In2GaN3 in Cmc21, #36
functional: DFT (PBEsol)
remark: without LO-TO splitting
top zone-centre optical mode: 638 cm⁻¹

Sr2TiO3F2 in P4/nmm, #129
functional: r2SCAN meta-GGA
a: 3.778 angstrom
unit-cell edge length c: 15.69 angstrom
theoretical density: 4.583 g/cc
mean NN distance: 2.154 angstrom
measured: a = 3.805, c = 15.566 Å (295 K, powder XRD)

La2Ga2AlAs5 in I-4m2, #119
functional: PET-OMAD-S (machine-learned potential)
softest optical mode frequency at q = 0 (negative if unstable): -45.82 cm⁻¹

MgZnSe2 in R3m, #160
functional: PET-OMat-S (machine-learned potential)
G_Hill: 20.41 GPa
VRH Young's modulus: 53.80 GPa
elastic stiffness constant C11: 81.51 GPa
elastic stiffness constant C12: 34.88 GPa
elastic stiffness constant C13: 30.15 GPa
elastic stiffness constant C33: 89.57 GPa

2H-silver aluminate, -0.75% biaxial strain in the (11-20) plane
functional: r2SCAN+D3(BJ)
theoretical minimum direct energy gap: 3.175 eV

cubic magnesium silicide, +2% biaxial strain in the (001) plane, other dimensions held
functional: r2SCAN meta-GGA
strain energy Es: 7.745 meV per atom
mean in-plane stress σ∥ (positive = tensile): 2.817 GPa

PtCu3 in Cmmm, #65
functional: r2SCAN meta-GGA
theoretical density: 12.66 g/cc
mean NN distance: 2.587 angstrom
a: 5.249 angstrom
cell parameter along the b axis: 7.036 angstrom
unit-cell edge length c: 2.738 angstrom
mean bond length between the Cu site and its 12 nearest neighbours: 2.618 angstrom

TaV3Pd4 in I4mm
functional: r2SCAN meta-GGA
theoretical energy gap: 0.00 eV

VFeCoGe in F-43m
functional: r2SCAN-L
enthalpy of formation: -0.23 eV/atom

Cs3K2AuSb2 in R-3m, #166
functional: PET-MAD-S 1.6+D3(BJ) (machine-learned potential)
remark: without LO-TO splitting
top zone-centre optical mode: 169 cm⁻¹

Nb3CN2 in Cm, #8
functional: HSE06 hybrid DFT
D(E) averaged from about 0.2 eV below to about 0.2 eV above EF: 0.364 states/eV per atom

La2GaAl2Ge in P-6m2, #187, +1% biaxial strain in the (0001) plane
functional: SevenNet-0 (machine-learned potential)
softest optical mode frequency at q = 0 (negative if unstable): 53.44 cm⁻¹

HfRhPtPd in Pmmm, #47
functional: DFT-LDA
D(E) averaged from about 0.2 eV below to about 0.2 eV above EF: 0.758 states/eV per atom
avg. Fermi velocity vF: 3.309 10⁵ m/s

Ga2AlBP4 in P3m1, #156, +3% biaxial strain in the (10-10) plane, other dimensions held
functional: GFN1-xTB (tight binding)
softest optical mode frequency at q = 0 (negative if unstable): 65.83 cm⁻¹

La2SnN in R-3m, #166
functional: DFT (PBEsol)
D(E) averaged from about 0.2 eV below to about 0.2 eV above EF: 0.426 states/eV per atom
avg. Fermi velocity vF: 4.662 10⁵ m/s
G_Hill: 32.08 GPa
VRH Young's modulus: 84.32 GPa
elastic stiffness constant C11: 113.9 GPa
elastic stiffness constant C12: 40.53 GPa

CdZnSeTe in I212121, #24, at 6 GPa
functional: HSE06 hybrid DFT
softest optical mode frequency at q = 0 (negative if unstable): 34.76 cm⁻¹